Calculated properties

compound & space group & system & theory & energy of formation [eV per atom] & experiment \\
\hline
RbClO4 & Cmcm & - & rev-vdW-DF2 & -0.7 & RbClO4 (Pnma): formation enthalpy = -437.2 kJ/mol (298.15 K, evaluated thermochemical table) \\
MnCsSb$_2$ & I4/mmm, tetragonal & - & r²SCAN & -0.4 & - \\
ThFeI$_4$Br$_2$ & C2/m, monoclinic & - & r2SCAN+U & -1.2 & - \\
Ga$_2$NaF$_7$ & I4/mmm, tetragonal & - & r²SCAN & -2.8 & - \\
O3-cobalt dioxide & - & - & r²SCAN & -1.0 & - \\
BaHgGeSe4 & Ama2 & - & r2SCAN+rVV10 & -1.0 & - \\
antiperovskite AlLa$_3$N & Pm-3m, cubic & - & r²SCAN & -0.9 & - \\
In$_5$RhLu & P4/mmm, tetragonal & - & r²SCAN & -0.5 & - \\
Ti2Co & I4/mcm & - & GGA-PBE & -0.3 & - \\
CrSbTe & Pmn21 & - & r2SCAN+rVV10 & -0.2 & - \\
Mg2ZnN2 & P3m1 & - & HSE & -0.5 & - \\
fluoborite (Mg$_3$BO$_3$F$_3$) & - & - & GGA-PBE & -3.1 & - \\
P2S2I4 & C2/m & - & r2SCAN+D4 & -0.1 & - \\
Ba(ClO$_4$)$_2$ (barium perchlorate) & C2/m, monoclinic & - & r²SCAN & -0.7 & Ba(ClO4)2 (phase not stated): formation enthalpy = -194.3 kcal/mol, or -0.766 eV/atom (298 K) \\
WOCl$_3$ (tungsten oxytrichloride) & P-42$_1$m, tetragonal & - & r2SCAN+U+rVV10 & -1.3 & WOCl3 (phase not stated): formation enthalpy = -694.1 kJ/mol (single crystal) \\
Cs2FeTiO4 & I-4 & - & r2SCAN+U & -2.3 & - \\
RbCsO & P2/m, monoclinic & - & r²SCAN & -1.1 & - \\
CsNaPdBi2 & Cmcm & - & r2SCAN+rVV10 & -0.4 & - \\
Mn$_5$Se$_6$ & R-3m, rhombohedral & - & r²SCAN & -0.8 & - \\
CrMn$_2$Cl$_6$ & C2/m, monoclinic & - & r2SCAN+U & -1.5 & - \\
Fe$_2$PrSiC & Cmcm, orthorhombic & nonmagnetic calculation & GGA-PBE & -0.4 & - \\
Co$_2$YB$_6$ & C2/m, monoclinic & - & GGA-PBE & -0.5 & - \\
PtNiZr$_4$ & I422, tetragonal & - & r²SCAN & -0.6 & - \\
CuLu$_2$LiTe$_4$ & P3m1, trigonal & - & r²SCAN & -1.2 & - \\